First-principles data

crystal & space group & case & method & remark & result & lab value \\
\hline
gas-phase fragmentation SnH$_{2}$(SiH$_{3}$)⁺ → SnH(SiH$_{3}$)⁺ + H with rearrangement of the fragment ion & - & - & ωB97M-V//ωB97X-D3(BJ) & not checked against measurements & reaction energy for dissociation at 0 K 2.35 eV & - \\
5-atom Ti cluster on a single sheet of h-BN & - & prior to any reaction with the substrate & rev-vdW-DF2 & the same calculation in r2SCAN+rVV10 missed its lab check & energy of the heaped or upright form less the flat-lying form 0.00 eV & - \\
atomic Si adsorbed on Ni/Si-terminated NiSi(111) & - & - & rev-vdW-DF2 & this method missed its lab check & formation energy relative to SiH$_{4}$(g) and H$_{2}$(g) -0.69 eV & - \\
elemental silicon & - & substitutional platinum dopant (Pt$_{\mathrm{Si}}$), total magnetic moment 1 μB for q = +1 and 0 μB for q = 0 & HISS & the spin is unsure; other motions may carry the capture; the carrier changes its orbital on the way; such barriers missed their lab check, and real ones can be far lower & nonradiative electron capture barrier in the Marcus approximation, charge state +1 before capture 0.84 eV & - \\
gas-phase formation of IrClF$_{5}$ and TiCl$_{3}$F from IrF$_{6}$ and TiCl$_{4}$ via ligand exchange & - & - & ωB97X-D3(BJ) & - & ΔS$_{rxn}$ at 298 K and 1 bar 28.0 J/(mol K); zero-point energy correction to the reaction enthalpy -0.9 kJ/mol & - \\
Nb$_{4}$O$_{5}$ & P4$_{2}$/nmc & - & rev-vdW-DF2 & open d shells are described poorly without a U & cell volume per atom 11.9 Å^3/atom & volume 11.83 Å³/atom (diffraction) \\
gallium mononitride & - & complex of indium incorporated on the gallium sublattice and an interstitial hydrogen atom (In$_{\mathrm{Ga}}$–H$_{\mathrm{i}}$), charge +1, Cs symmetry, local vibrational mode: the 4th highest of 6, mostly of atoms other than the defect's H, in a phonon gap & DFT-r2SCAN & its lab check passed, but had no case like this & ω$_{harm}$ 453 cm-1; harmonic vibrational frequency with one ¹⁴N atom 1.03 Å from the defect's H replaced by ¹⁵N 442 cm-1 & - \\
pair of neutral Ar and Sb atoms in vacuum & - & lowest state found, E(AB) − E(A) − E(B) & scalar-relativistic LDA & not checked against measurements & interaction energy ΔE$_{int}$ at 2 Å 3.642 eV; interaction energy ΔE$_{int}$ at 2.2 Å 1.960 eV; interaction energy ΔE$_{int}$ at 2.4 Å 1.274 eV; interaction energy ΔE$_{int}$ at 2.6 Å 0.768 eV; interaction energy ΔE$_{int}$ at 2.8 Å 0.355 eV; interaction energy ΔE$_{int}$ at 3 Å 0.138 eV & - \\
β-trisilicon tetranitride & - & complex of carbon incorporated on the nitrogen sublattice and carbon incorporated on the silicon sublattice (C$_{\mathrm{N}}$–C$_{\mathrm{Si}}$), charge +2, spin 1/2, on the N site with 3 Si at a mean 1.73 Å, about Cs symmetry, nucleus: Si with 4 N at 1.71 to 1.74 Å, 2.78 Å from the atom with the most spin, mean of 2 alike & PBEsol on HSE06 geometries & - & ∫(ρ↑ − ρ↓) dV over the atom's Voronoi cell 0.022 electrons & - \\
amorphous SiO$_{2}$ with a methylated surface, used as a model of SiOCH, having 2.8 Si-CH$_{3}$ and 1.4 OH per square nanometer & - & reaction [C4H9O3P]H* + Ru(EtCp)(dmpd) → [C4H9O3P]Ru(EtCp)* + Hdmpd (Ru(EtCp)(dmpd) = (2,4-dimethylpentadienyl)(ethylcyclopentadienyl)ruthenium) at a full inhibitor layer of butylphosphonic acid (bound by BuPO3H2 + OH* → PC4H10O3* + H2O; 0.7 per nm²), surface cell area 1.45 nm² & ωB97M-V//r2SCAN+rVV10 & not checked against measurements; one patch of a glass that a learned potential made; the slab may have a lower form & reaction energy before product desorption, relative to the separated reactants -0.33 eV; reaction energy to the fully separated products, referenced to the separated reactants 0.61 eV & - \\
the gas-phase reaction SiH2Et2 → SiH2Et + Et & - & - & a collision-limit estimate on ωB97M(2)//PBE0-D3(BJ) & not checked against measurements & log10(k∞,max/s⁻¹) at 200 °C -20.0; log10(k∞,max/s⁻¹) at 300 °C -13.0; log10(k∞,max/s⁻¹) at 400 °C -8.0 & - \\
a-InGaZnO$_{4}$ (low density, 4.75 g/cc) & - & In atom (neighbours O at 2.13, 2.15, 2.24 and 2.26 Å; H at 1.86 Å; nearest metal Zn at 3.11 Å; 1.86 Å from the defect) at interstitial H (charge -1; as H on metal; nearest metals In at 1.9 Å, Zn at 1.9 Å, In at 2.3 Å, Ga at 3.1 Å and In at 3.3 Å) & LAK on r2SCAN geometries & such values missed their lab check, which had only other elements; a learned potential made the glass; usually not the lowest form at this charge; includes a lasting rearrangement of the glass; the sign means little, as η is near 1 & ¹¹⁵In quadrupolar coupling constant C_Q 208 MHz; electric field gradient asymmetry parameter 0.95 & - \\
cyclohexa-1,3-diene on the Ru(10$\bar{1}$1) surface & - & 1.59 nm² cell, chd: 1,3-cyclohexadiene & rev-vdW-DF2 & lies above a mixture of thinner and denser layers in rev-vdW-DF2 & work function at a coverage of 3.2 per nm² 3.52 eV; mean net charge per adsorbate from Bader analysis, coverage 3.2 per nm² -0.51 e & - \\
the gas-phase dissociative ionization e⁻ + GeF(OH)3 → Ge(OH)3 + F⁺ + 2 e⁻ & - & - & ωB97M-V//ωB97X-D3(BJ) & not checked against measurements & thermochemical threshold E$_{th}$(0 K) 22.86 eV & - \\
Al adatom on Al/Y-terminated C15 Al2Y(111) & - & bulk-terminated, minimum-surface-energy termination & RPBE & not checked against measurements; uses lower magnetic states in which it wasn't relaxed; this ideal face wouldn't be stable in equilibrium & E$_{f}$^eff at 300 °C (relative to stoichiometric bulk) 0.96 eV & - \\
ALD surface step N$_{2}$H$_{4}$* + F* → NH$_{2}$NH* + HF* on Mo(110) with 10.7 nm⁻² of preadsorbed F & - & supercell area of 1.12 nm² & rev-vdW-DF2 & not checked against measurements; the layer rearranges into a higher form than its reference, and a lower one may exist; an adsorbed state may be short-lived; the layer has a lower arrangement that the search missed & reaction energy E$_{rxn}$, non-interacting separate adsorbates 0.51 eV & - \\
amorphous In-Zn oxide (In:Zn = 1:2) & - & Zn atom (bonded to 5 O; 2.15 Å from the defect) at an O vacancy (charge 0; the missing O was bonded to 2 In and 3 Zn; nearest metals Zn at 2.0 Å, In at 2.0 Å, Zn at 2.1 Å, In at 2.2 Å and Zn at 2.5 Å) & LAK on r2SCAN geometries & such values missed their lab check; a learned potential made the glass; it may ionize in a larger cell & zinc-67 quadrupolar coupling C_Q -15.9 MHz & - \\
single Hf atom on freestanding pristine monolayer 1T-TiS$_{2}$ & - & - & HSE06+rVV10 on r2SCAN+rVV10 geometries & the same calculation in r2SCAN+rVV10 missed its lab check; a lower state that displaces an atom of the sheet isn't counted & binding energy at the global-minimum site with respect to the free atom, positive if bound 6.80 eV & - \\
wurtzite ZnO with La on 4.17% of the cation sites and compensating vacancies on 2.08% of the cation sites & - & stress-free, one quasi-random Zn45La2O48 cell, single domain & DFT-r2SCAN & the same calculation in r2SCAN+rVV10 missed its lab check & d$_{33}$ 13.2 pm/V; d$_{31}$ -6.0 pm/V; d$_{15}$ -12.0 pm/V; effective thin-film piezoelectric constant d33,f, clamped in plane, along c 7.25 pm/V & - \\
C & Fd-3m & Cl on C's site, charge +1, no free-carrier scattering, 1e20 defects/cm³, 300 K, relaxation-time approximation & HSE06 (partly with r2SCAN force constants) + T-matrix and Boltzmann transport & the same calculation in r2SCAN missed its lab check on dopants that give free carriers; from a small supercell, whose images affect the defect strongly & 50% accumulation frequency of the lattice thermal conductivity 4.7 THz; phonon mean free path Λ corresponding to a normalized cumulative thermal conductivity of 50% 2000 nm & - \\
BH3 adsorbed on a free monolayer of MoS2 & - & coverage 0.72 per nm², intact & HSE06-D3//r2SCAN+rVV10 & not checked against measurements & ΔE$_{ads}$ relative to ½ B$_{2}$H$_{6}$(g) 0.18 eV & - \\
H_i defect in amorphous Ga-Zn oxide, cation ratio Ga:Zn = 1:5 & - & model 5 (150 atoms/cell) & DD-PBE0 + transition-state theory with r2SCAN prefactors & a learned potential made the glass; the activation energy is too high, to judge by measurements & lg(D / cm² s⁻¹) at 100 °C, Fermi level at E$_{C}$, with trapping at charge -1 -18.8; lg(D / cm² s⁻¹) at 200 °C, Fermi level at E$_{C}$, with trapping at charge -1 -14.9; lg(D / cm² s⁻¹) at 300 °C, Fermi level at E$_{C}$, with trapping at charge -1 -12.3; lg(D / cm² s⁻¹) at 400 °C, Fermi level at E$_{C}$, with trapping at charge -1 -10.5 & - \\
loss of one F atom from adsorbed SiF$_{3}$ to the surface, forming SiF$_{2}$* and F*, on Si-terminated WSi$_{2}$(112) in the tetragonal phase & - & - & harmonic transition-state theory on rev-vdW-DF2 & this method missed its lab check on barriers; the saddle has no imaginary mode on a rigid slab & log10 of the forward rate constant in s⁻¹ at 200 °C 8.0; log10 of the forward rate constant in s⁻¹ at 300 °C 8.7; log10 of the forward rate constant in s⁻¹ at 400 °C 9.2; 300 °C reverse rate constant per site at unit coverages, log10(k/s⁻¹) 8.4 & - \\
Na atom dissolved interstitially in amorphous Y$_{2}$Si$_{2}$O$_{7}$ & - & E$_{F}$ = E$_{g}$/2 above the VBM & PBEsol on r2SCAN geometries & not checked against measurements; a learned potential made the glass & stable charge state q 1 e & - \\
amorphous In-Ga-Zn oxide (In:Ga:Zn = 2:1:3) & - & O atom (neighbours In at 2.00 Å (which has 6 O), In at 2.10 Å (6 O), In at 2.10 Å (5 O); 3.4 Å from the defect) at an O vacancy (charge 0; the missing O was bonded to 2 In and 2 Zn; nearest metals Zn at 1.6 Å, In at 1.7 Å, In at 2.4 Å, Zn at 2.4 Å and Zn at 3.7 Å) & HSE06 on r2SCAN geometries & such values missed their lab check; a learned potential made the glass & ¹⁷O quadrupole coupling C_Q (eQV_zz/h) 5.37 MHz; electric field gradient asymmetry parameter 0.34 & - \\
model native oxide of Cu: Cu$_{2}$O(100), bridging OH coverage 5.6 per nm² & - & tricarbonyl(trimethylenemethane)ruthenium adsorbed on a full inhibitor layer of butylphosphonic acid (bound by BuPO3H2 + OH* → PC4H10O3* + H2O; 5.6 per nm²), less one molecule per cell,, 1.43 nm² supercell, gas pressure 10 Pa & transition-state theory on rev-vdW-DF2//r2SCAN+rVV10 & not checked against measurements; the reference layer relaxed to a lower form; with estimated vibrations & log10 of the equilibrium fractional coverage by the intact molecule at 250 °C, ignoring reactions -9.3 & - \\
single W atom adsorbed on Pd(111) & - & - & DFT-PBEsol & the same calculation in r2SCAN+rVV10 missed its lab check on metal adatoms & adsorption energy relative to the free atom (negative = bound) -6.299 eV & - \\
a free-standing (-201) film of 8 cation layers cut from β (C2/m) Ga2O3 & - & indexed on a 12.2 × 3.0 × 5.8 Å cell, bare & one-shot HSE06 on r2SCAN+rVV10 orbitals and geometries & not checked against measurements; the k-mesh can miss a band edge & IP (average of both sides) 8.88 eV; E$_{ea}$ averaged over the two sides 4.89 eV; calculated electronic band gap (counting any surface states) 3.99 eV & - \\
SiCl$_{4}$* → SiCl$_{3}$* + Cl* on the Si/Ti-terminated C54-TiSi$_{2}$(131) surface (lattice parameters a < b < c) & - & - & rev-vdW-DF2 & this method missed its lab check & transition-state energy relative to the adsorbed reactant 0.11 eV; transition-state level on the energy profile, with the gas-phase reactant as zero -0.69 eV & - \\
reaction Ni(iPr-amd)2* → Ni(CH3CH(CH2)NC(CH3)NCH(CH3)CH3)(iPr-amd)* + H* on Al/Ni-terminated NiAl(110) & - & iPr-amd: N,N'-diisopropylacetamidinate & harmonic transition-state theory on rev-vdW-DF2 & this method missed its lab check on barriers & log10 of the forward rate constant in s⁻¹ at 200 °C 3.9; log10 of the forward rate constant in s⁻¹ at 300 °C 5.5; log10 of the forward rate constant in s⁻¹ at 400 °C 6.6; 300 °C reverse rate constant per site at unit coverages, log10(k/s⁻¹) -2.3; log10 of the reactive sticking coefficient at 300 °C 0.0 & - \\
electron-impact fragmentation of WSCl$_{3}$ gas into the cation WSCl$_{2}$⁺ and the atomic anion Cl⁻ & - & - & r2SCAN-D4//ωB97X-D3(BJ) & not checked against measurements & thermochemical threshold E$_{th}$(0 K) 8.55 eV & - \\
an extra Ru atom in amorphous GeSe2 & - & mean over cells' lowest sites & DFT-r2SCAN & not checked against measurements; a learned potential made the glass; the guest binds to a flaw of the glass in some cells; an electronic state is unsure; inside a band & E(+2/+1) - E$_{VBM}$ -0.21 eV & - \\